Calculated properties

We ran MACE-MPA-0 (machine-learned potential) on FeCo7 [P4/mmm] and found that its heat of formation is 0.03 eV per atom.

We ran revPBE on Fe2Si [P63/mmc] and found that its net magnetization is 1.07 Bohr magnetons per atom.

We ran PET-MAD-S 1.6+D3(BJ) (machine-learned potential) on NaBiF4 [R-3m] and found that its mean atomic volume is 14.7 Å³ per atom.

We ran PBEsol+D3(BJ) on ordered AuI0.5Br0.5 [I41md] and found that its mh* (harmonic average over directions) is 1.016 m0.

We ran rev-vdW-DF2 on NaLiNb2O6 [R3] and found that its mh* (harmonic average over directions) is 2.661 m0.

We ran GGA-PBE on LiBiCl6 [R-3] (+1% uniaxial strain along [0001]) and found that its mean atomic volume is 27.1 Å³ per atom.

When CuNiO2 [P2/m] (on the lattice of MnNiO2) is calculated with GGA-PBE, the average DOS within approximately ±0.4 eV of the Fermi level is 0.476 states/eV per atom and the maximum spin magnetic moment on a single atom is 1.399 μB.

When ScBi2AlO6 [R3] (under biaxial strain of +3% in the (0001) plane) is calculated with AM05, the mh* (harmonic average over directions) is 2.295 m0.

We ran PET-OMat-S (machine-learned potential) on Ga3NAs2 [P3m1] and found that its mean atomic volume is 19.6 Å³ per atom.

We ran PBE+D3(BJ) on VSnSe4 [P-3m1] and found that its average DOS within approximately ±0.2 eV of the Fermi level is 0.435 states/eV per atom, its spin polarization near the Fermi level is 69.95 % and its maximum spin magnetic moment on a single atom is 1.283 μB.

When Fe4Co3Pt [P4/mmm] (under biaxial strain of +1% in the (100) plane) is calculated with GGA-PBE, the mean atomic volume is 12.2 Å³ per atom.

We ran GGA-PBEsol on Li3Cl2Br [P-6m2] and found that its electron effective mass is 0.46 m0.

When ordered W0.5Mo0.5O3 [P4cc] ((110) in-plane biaxial strain of +2%, no out-of-plane cell relaxation) is calculated with PET-OMat-S (machine-learned potential) (remark: doubtful), the E_strained − E_unstrained is 8.807 meV per atom and the avg. in-plane stress (+ = tension) is 4.977 GPa.

When an isolated sheet of GaTe is calculated with GGA-PBEsol, the electron affinity χ is 3.82 eV.

When PtNi3Si4 [Pm] is calculated with GGA-PBEsol, the unit-cell parameter a is 5.193 Å, the b lattice parameter is 3.427 Å, the c-axis lattice parameter is 5.671 Å, the D_calc is 7.955 g cm⁻³, the average nearest-neighbor distance is 2.300 Å and the angle between the a and c axes of the conventional cell is 90.25 °.

When AgCuCl2 [P3m1] is calculated with RPBE, the lowest optical-branch frequency at the BZ center (negative for an imaginary mode) is 18.98 1/cm.

We ran GGA-PBEsol on TaMnFe [Amm2] (-3% strain along [100], no Poisson relaxation) and found that its average nearest-neighbor distance is 2.428 Å, its d_min(Mn–first shell) is 2.264 Å and its first-shell Mn bond distance (max.) is 2.435 Å.

When HfNbAlC [P-6m2] (33% unlike-species pairs, P-6m2 ordering) is calculated with RPBE, the average DOS within approximately ±0.4 eV of the Fermi level is 0.322 states/eV per atom.

When an isolated sheet of ordered W0.5Mo0.5S1.5Se0.5 is calculated with DFT-LDA, the calculated VBM–CBM gap is 1.65 eV.

We ran GGA-PBE on CuGaTi2O6 [R3] (+1.6% strain along [1-100], no Poisson relaxation) (remark: doubtful) and found that its electron effective mass is 3.49 m0.

We ran GFN1-xTB (tight binding) on Ge-IV and found that its longitudinal sound velocity vl (polycrystalline) is 4.486 km s⁻¹, its isotropic aggregate VS is 2.500 km s⁻¹ and its Debye temperature from elastic constants is 293.3 K. Experiment gives Ge (Fd-3m) a longitudinal speed of sound of 5.18 km/s (293 K), a transverse speed of sound of 3.18 km/s (298 K, quasi-isotropic) and a Debye temperature of 362 K.

When LiW6Se8 [R-3] is calculated with PET-OMAD-S (machine-learned potential), the lowest optical-branch frequency at the BZ center (negative for an imaginary mode) is -91.85 1/cm.

We ran GGA-PBEsol on Cu2PbGeS4 [I-4] (+1.2% biaxial strain in the (001) plane) (remark: without LO-TO splitting) and found that its highest phonon wavenumber at q = 0 (without LO–TO splitting) is 340 1/cm.

When TaMoCuAl5 [P4/mmm] (under biaxial strain of -2% in the (001) plane) is calculated with SevenNet-0 (machine-learned potential), the mean atomic volume is 14.9 Å³ per atom.

We ran GGA-PBE on cubic BaZrO3 [Pm-3m] (+4.5% biaxial strain in the (001) plane) and found that its E_strained − E_unstrained is 53.16 meV per atom and its avg. in-plane stress (+ = tension) is 11.54 GPa.

When Cu2O [Pn-3m] (+4.5% shear strain between [001] and [110]) is calculated with r2SCAN+D4, the mh* (harmonic average over directions) is 0.506 m0. Experiment gives unstrained Cu2O (Pn-3m) a hole mass of 0.56 m_e.

We ran GGA-PBE on CrFeO3 [R3c] and found that its net magnetization is 0.00 Bohr magnetons per atom.

When rocksalt ZnO [Fm-3m] is calculated with GGA-PBEsol, the electron effective mass is 0.18 m0. Measurements on ZnO (wurtzite, P63mc) find an electron mass of 0.275 m_e (6 K, cyclotron resonance).

We ran LDA (VWN) on Fe2Co2Ni [R3m] and found that its net magnetization is 1.59 Bohr magnetons per atom.

When Ge2Sc2STe4 [Cm] is calculated with r2SCAN meta-GGA, the heat of formation is -0.84 eV per atom.

When Ga2AlAs3 [Imm2] (uniaxially strained by -1.6% along [010]) is calculated with GGA-PBEsol, the E_strained − E_unstrained is 1.996 meV per atom and the uniaxial tensile stress (negative in compression) is -1.765 GPa.

When alpha-berlinite (AlPO4) is calculated with SevenNet-l3i5 (machine-learned potential), the mean atomic volume is 13.8 Å³ per atom. Experimentally, it has a volume of 12.86 Å³/atom (diffraction).